tetragonal NiCo4Fe4Re (P4mm) by SevenNet-l3i5 (machine-learned potential) (remark: doubtful: it relaxed to a cell whose proportions differ from the given one's by over 8%; without LO-TO splitting) → top optical phonon 342 cm-1
tetragonal Pb3ZnIr4Ca2 (P-4m2) by HSE06 → energy of formation -0.1 eV/atom
hexagonal Ti2PSn (P63/mmc) by HSE06 → calculated band gap 0.0 eV
Sn2BiNbO6 (R3) by LDA (remark: doubtful: it includes the strain energy of another functional's geometry) → energy of formation -1.9 eV/atom
orthorhombic Nb2Co2GeGa (Pmc21), lattice fixed to that of Nb2Co2GeSi by r2SCAN → calculated band gap 0.0 eV
orthorhombic Co6RhRu (Pmm2), biaxially strained by +2% in the (001) plane by WC → density of states within about 0.2 eV of the Fermi level 1.158 states/eV per atom, spin polarisation near the Fermi level -14.16 %, largest spin moment on one atom 1.657 μB
orthorhombic AlIn3P2Sb2 (Amm2) by N12-SX → calculated smallest direct gap 0.800 eV
AlMn2B2 MAB phase, UUD spin structure by PBEsol → lattice constant a 2.870 Å, lattice constant b 10.99 Å, lattice constant c 2.796 Å, density 5.966 g/cm³, mean distance to the nearest neighbour 1.991 Å; vs observed: AlMn2B2 (Cmmm): a = 2.92, b = 11.08, c = 2.89 Å (diffraction, on the paper's own axes)
hexagonal AuTi4AsN2 (P-6m2) by MS1 → energy of formation -1.2 eV/atom
Mn3Fe2Co2 (Fmmm) by PBEsol → energy of formation 0.1 eV/atom
monoclinic FeNi2 (P2/m), +1.8% shear, axes [010] and [001] by r2SCAN → density of states within about 0.2 eV of the Fermi level 0.751 states/eV per atom, spin polarisation near the Fermi level -64.67 %, largest spin moment on one atom 2.936 μB
tetragonal Al4CuNb5 (P4/mmm), biaxially strained by -0.8% in the (110) plane by r2SCAN → density of states within about 0.2 eV of the Fermi level 0.577 states/eV per atom, energy relative to the unstrained cell 0.551 meV/atom, mean in-plane stress, positive in tension -0.736 GPa
tetragonal Hg3MgTe4 (P-4m2) by r2SCAN → elastic constant C33 48.78 GPa, elastic constant C44 19.49 GPa, Poisson's ratio (Hill average) 0.344, longitudinal speed of sound in a polycrystal 2.927 km/s, transverse speed of sound in a polycrystal 1.427 km/s, elastic Debye temperature 145.8 K
orthorhombic La4SiSbS2 (Imma) by PBEsol → volume 28 Å³/atom
tetragonal Pd6CoFe (P4/mmm), -2.25% (001) biaxial strain, out-of-plane dimension fixed by r2SCAN → net moment 1.0 μB/atom
monoclinic TiMgP2O8 (C2/m) by MACE-MPA-0 (machine-learned potential) (remark: without LO-TO splitting) → top optical phonon 1149 cm-1
cubic InIr7 (Fm-3m) by SG4 → volume 15 Å³/atom
orthorhombic Al3Ga4P3As4 (Imm2) by PBEsol → energy of formation -0.4 eV/atom
trigonal Sn2VSe6 (P-31m) by rVV10 (remark: not the ground state; doubtful) → energy of formation -0.4 eV/atom
ZnHfO3 (Amm2) by PBEsol → calculated smallest direct gap 2.816 eV
orthorhombic In4B3P7 (Imm2) by PBEsol (remark: doubtful: the gap is so narrow that the bands may be inverted) → mean electron mass 0.30 m_e
rhombohedral GeZr6C6Sn (R3m) by MACE-MPA-0 (machine-learned potential) → volume 18 Å³/atom
PbGe3Te4 (R-3m) by HSE06 → calculated smallest direct gap 0.773 eV
NaAgBaFeV2O8 (P3m1) by r2SCAN → energy of formation -2.3 eV/atom
rhombohedral WV3Ta2 (R-3m), biaxially strained by +1% in the (11-20) plane by r2SCAN → energy relative to the unstrained cell 3.346 meV/atom, mean in-plane stress, positive in tension 3.366 GPa
monoclinic Nb4Hf (C2/m), lattice fixed to that of TiNb4 by r2SCAN → elastic Debye temperature 258.6 K
hexagonal AgHF2 (P63/mmc), biaxially strained by +1.6% in the (0001) plane by PBEsol → volume 14 Å³/atom
monoclinic Ag2Mn (C2/m) by PBEsol → energy of formation 0.2 eV/atom
orthorhombic Ir6Hf3TiY2 (Immm) by MACE-MPA-0 (machine-learned potential) → volume 18 Å³/atom
tetragonal MnCd4S4Se (I-4), ferromagnetic by r2SCAN → volume 25 Å³/atom
orthorhombic PtNi (Amm2) by MS2 → density of states within about 0.2 eV of the Fermi level 0.616 states/eV per atom, spin polarisation near the Fermi level -41.93 %, largest spin moment on one atom 1.112 μB; vs observed: Ni0.5Pt0.5 (alloy, Fm-3m): ordered moment 0.28 μB (for Ni, magnetic diffuse neutron scattering)
D024 TiPt3 (P63/mmc), +0.5% biaxial strain in the (10-10) plane by r2SCAN → density of states within about 0.4 eV of the Fermi level 0.505 states/eV per atom, energy relative to the unstrained cell 1.032 meV/atom, mean in-plane stress, positive in tension 2.217 GPa